Na2ZnGeO4 in P-3m1 was studied in PET-OMat-S (machine-learned potential), where its volume equals 13.9 Å³ per atom. In experiments on Na2ZnGeO4 (Pc), the volume is 13.26 Å³/atom (diffraction). BiMn2SbO6 in R3 was studied in PET-OMat-S (machine-learned potential), where its volume equals 13.1 Å³ per atom.